Calculated properties

monoclinic In2Zr2Se3S3 (space group #6), +2% biaxial strain in the (001) plane / DFT-r2SCAN / lattice constant a: 6.761 Å / b-axis lattice constant: 6.548 Å / lattice constant c: 6.678 Å / crystal density: 4.847 g/cc / average nearest-neighbor distance ⟨d_NN⟩: 2.673 Å / shortest Se–neighbor distance in the first coordination shell: 2.768 Å
monoclinic C14H20CuF12N2O2 (space group #13) / r2SCAN+D3(BJ) / lattice constant a: 11.82 Å / b-axis lattice constant: 6.802 Å / lattice constant c: 13.99 Å / crystal density: 1.843 g/cc / average nearest-neighbor distance ⟨d_NN⟩: 1.201 Å / lattice parameter β (conventional cell): 120.1 degrees; vs experimental value: a = 12.078 Å (single crystal, 295 K, single-crystal X-ray diffraction, on the paper's own axes)
monoclinic Sn4Hg2S3Te3 (space group #6), at 3 GPa / DFT-HSE06 / lattice constant a: 7.407 Å / b-axis lattice constant: 4.293 Å / lattice constant c: 10.80 Å / crystal density: 6.721 g/cc / average nearest-neighbor distance ⟨d_NN⟩: 2.679 Å / shortest Hg–neighbor distance in the first coordination shell: 2.473 Å
monoclinic Ta2Se3 (space group #11), +1.5% biaxial strain in the (100) plane / DFT-r2SCAN / lattice constant a: 6.583 Å / b-axis lattice constant: 3.477 Å / lattice constant c: 9.410 Å / crystal density: 9.569 g/cc / average nearest-neighbor distance ⟨d_NN⟩: 2.578 Å / shortest Se–neighbor distance in the first coordination shell: 2.513 Å; vs experimental value: Ta2Se3 (P21/m): a = 6.495, b = 3.408, c = 9.206 Å (cell quoted from ICSD 42982, on the paper's own axes); unstrained Ta2Se3 (Mo2S3 type, P21/m): density 10.04 g/cm³ (X-ray density, X-ray diffraction)
orthorhombic Fe4Co4PtNi (space group #38), at 5 GPa / DFT-PBEsol / lattice constant a: 3.500 Å / b-axis lattice constant: 3.547 Å / lattice constant c: 17.68 Å / crystal density: 10.79 g/cc / average nearest-neighbor distance ⟨d_NN⟩: 2.457 Å / shortest Fe–neighbor distance in the first coordination shell: 2.432 Å
trigonal In7GaSb5As3 (space group #156), at 2 GPa / DFT-r2SCAN / lattice constant a: 4.415 Å / lattice constant c: 29.19 Å / crystal density: 5.753 g/cc / average nearest-neighbor distance ⟨d_NN⟩: 2.681 Å / shortest Ga–neighbor distance in the first coordination shell: 2.629 Å / longest Ga–neighbour distance in the first coordination sphere: 2.644 Å
tetragonal Hf3FeIr2 (space group #123), +2.4% biaxial strain in the (001) plane / DFT-r2SCAN / lattice constant a: 3.302 Å / lattice constant c: 9.382 Å / crystal density: 15.84 g/cc / average nearest-neighbor distance ⟨d_NN⟩: 2.793 Å / shortest Hf–neighbor distance in the first coordination shell: 2.778 Å / strain component in the direction normal to (001): -3.410 %
tetragonal V2MoGe2 (space group #127), +1% biaxial strain in the (110) plane / DFT-r2SCAN / lattice constant a: 6.596 Å / lattice constant c: 3.340 Å / crystal density: 7.843 g/cc / average nearest-neighbor distance ⟨d_NN⟩: 2.513 Å / shortest Mo–neighbor distance in the first coordination shell: 2.550 Å / longest Mo–neighbour distance in the first coordination sphere: 2.578 Å
Zr6CrAs2 (space group P-62m), at 15 GPa / DFT-r2SCAN / lattice constant a: 7.277 Å / lattice constant c: 3.487 Å / crystal density: 7.779 g/cc / average nearest-neighbor distance ⟨d_NN⟩: 2.670 Å / shortest Cr–neighbor distance in the first coordination shell: 2.517 Å / longest Cr–neighbour distance in the first coordination sphere: 2.517 Å
tetragonal Mg2Pt9Ru (space group #123) / DFT-r2SCAN / lattice constant a: 3.914 Å / lattice constant c: 11.80 Å / crystal density: 17.51 g/cc / average nearest-neighbor distance ⟨d_NN⟩: 2.753 Å
trigonal GeSi5 (space group #156), +2.4% uniaxial strain along [11-20] / DFT-r2SCAN / lattice constant a: 3.860 Å / lattice constant c: 19.07 Å / crystal density: 2.833 g/cc / average nearest-neighbor distance ⟨d_NN⟩: 2.366 Å / shortest Si–neighbor distance in the first coordination shell: 2.360 Å / longest Si–neighbour distance in the first coordination sphere: 2.418 Å
tetragonal MnCdAl2 (space group #139) / DFT-PBEsol / lattice constant a: 3.913 Å / lattice constant c: 8.010 Å / crystal density: 5.992 g/cc / average nearest-neighbor distance ⟨d_NN⟩: 2.767 Å
wurtzstannite Cu2ZnSnS4 / DFT-r2SCAN / lattice constant a: 7.608 Å / b-axis lattice constant: 6.614 Å / lattice constant c: 6.304 Å / crystal density: 4.600 g/cc / average nearest-neighbor distance ⟨d_NN⟩: 2.316 Å; vs experimental value: Cu2ZnSnS4 (tetragonal): density 4.55 g/cm³ (calculated from X-ray cell)
PtNi4 (space group Immm) / DFT-r2SCAN / lattice constant a: 2.599 Å / b-axis lattice constant: 3.507 Å / lattice constant c: 12.79 Å / crystal density: 12.25 g/cc / average nearest-neighbor distance ⟨d_NN⟩: 2.448 Å
orthorhombic Mg2Pb3S3Se2 (space group #44), -1% biaxial strain in the (001) plane / DFT-HSE06 / lattice constant a: 3.978 Å / b-axis lattice constant: 5.797 Å / lattice constant c: 20.80 Å / crystal density: 6.399 g/cc / average nearest-neighbor distance ⟨d_NN⟩: 2.744 Å / shortest Pb–neighbor distance in the first coordination shell: 2.808 Å
trigonal WMo3Se3Te5 (space group #156) / rev-vdW-DF2 / lattice constant a: 3.448 Å / lattice constant c: 27.38 Å / crystal density: 7.935 g/cc / average nearest-neighbor distance ⟨d_NN⟩: 2.643 Å / shortest W–neighbor distance in the first coordination shell: 2.723 Å / longest W–neighbour distance in the first coordination sphere: 2.724 Å